Simulation summary

Compound & Space group & Case & measured & Theory & Remark & Result \\
\hline
Cs6O2ICl & P-6m2 & (11-20) surface, 16.2 Å film & - & SCAN & doubtful: it includes the strain energy of another functional's geometry & surface energy 0.09 J/m² \\
NiPt3GeSi3 & Pm & neutral hydrogen in an interstitial position, 32-atom host supercell, chemical potentials taken from the elemental phases & - & DFT (PBE) & - & formation energy 1.13 eV \\
AlBN2 & P-4m2 & lead at the aluminum position, on 1 of 8 sublattice sites & - & LAK & doubtful: it includes the strain energy of another functional's geometry & substitution energy 9.63 eV \\
ordered Cd0.4Hg0.6Se0.2Te0.8(100) surface & Imm2 & 9.1 Å thick layer & - & LAK & - & computed smallest direct gap 1.210 eV \\
tetragonal HfO2(100) surface & - & 5.4 Å thick layer & bulk HfO2 (monoclinic, P21/c): smallest direct gap = 5.61 eV (powder, 300 K, diffuse reflectance) & HSE06@PBE & - & computed smallest direct gap 4.187 eV \\
NiRuSi2 & P21 & - & - & r2SCAN meta-GGA & - & lattice constant a 4.559 Å; lattice constant b 4.611 Å; lattice constant c 4.565 Å \\
PbBrI & R3m & sheet, 2 layers & - & vdW-DF-cx & doubtful & electron affinity 4.37 eV \\
hexagonal ZnTe(10-10) surface & P63mc & 14.8 Å thick layer & ZnTe (phase not stated): ionisation energy = 5.76 eV (photothreshold) & HSE06@PBE & - & ionization energy 5.59 eV \\
anti-CdCl2-type Cs2O(11-20) surface & - & 6.2 Å thick layer & Cs2O (R-3m): electron affinity = 0.6 eV & DFT (PBEsol) & - & electron affinity 1.55 eV \\
NbWMoVO8 & Pmmm & - & - & r2SCAN meta-GGA & doubtful & density of states within about 0.4 eV of the Fermi level 0.549 states/eV per atom \\
Al2ScYN4 & P1 & - & - & DFT (PBE) & doubtful: it includes the strain energy of another functional's geometry & energy of mixing from YSc3N4 and YAl3N4 in the C2/m structure 56.42 meV/atom \\
AgAu(10-11) surface & R-3m & 5.0 Å thick layer & - & DFT (PBE) & - & density of states within about 0.2 eV of the Fermi level 0.292 states/eV per atom \\
ordered YTa0.5Nb0.5O4 & P2 & nitrogen at the oxygen position (site 3 of 4), doped with 6.25% nitrogen & - & r2SCAN meta-GGA & doubtful & largest spin moment on one atom 0.532 μB \\
3R-GaSe & - & - & GaSe (phase not stated): electron mass = 1.6 m_e (along c, indirect-gap conduction band minimum) & r2SCAN+D4 & - & electron effective mass 0.14 electron masses \\
TiO2 & P6222 & - & TiO2 (phase not stated): static permittivity = 100 (same at 1 MHz) & DFT (PBE) & - & static dielectric constant 8.5 \\
NbSSe & P3m1 & atomically thin sheet, layer number N = 1 & - & PBE+D3(BJ) & doubtful & work function 4.81 eV \\
Fe2GeSi & Pmn21 & (010) surface, 5.5 Å film & - & DFT (PBEsol) & - & work function 4.83 eV \\
HfZrO4 & P21/c & (010) surface, 9.8 Å film & - & DFT (PBEsol) & doubtful: it includes the strain energy of another functional's geometry & surface energy 1.27 J/m² \\
BiFeV & F-43m & tungsten at the vanadium position, on 1 of 8 sublattice sites & - & DFT (PBEsol) & doubtful: the moment doesn't fit the electron count, so bands are partly filled on this k-mesh & net spin moment of the cell 0.778 μB; largest spin moment on one atom 0.233 μB \\
ZrBr & R-3m & atomically thin sheet, number of layers: 2 & - & DFT (PBEsol) & - & computed band gap 0.00 eV \\
ordered In0.5Ga0.5P & R3m & zinc at the indium position (site 1 of 2), on 1 of 8 sublattice sites & undoped In0.5Ga0.5P (alloy, F-43m): band gap = 1.9 eV (298 K, direct, random alloy (disordered Ga/In)) & RPBE & - & computed widest gap near the Fermi level 1.014 eV; computed gap between filled and empty levels 0.000 eV \\
WC-type NbN & P-6m2 & (11-20) surface, 7.4 Å film & NbN (phase not stated): work function = 3.92 eV & vdW-DF & - & work function 3.73 eV \\
ordered Sn0.5Ge0.5N(010) surface & Ima2 & 7.7 Å thick layer & - & HSE06@PBE & - & electron affinity 3.04 eV \\
Co5FeMn2 & C2/m & - & - & DFT (PBEsol) & - & density of states within about 0.4 eV of the Fermi level 1.272 states/eV per atom; spin polarisation near the Fermi level -21.00 %; largest spin moment on one atom 2.614 μB; energy of mixing from MnFe3 and MnCo3 in the R-3m structure -5.733 meV/atom \\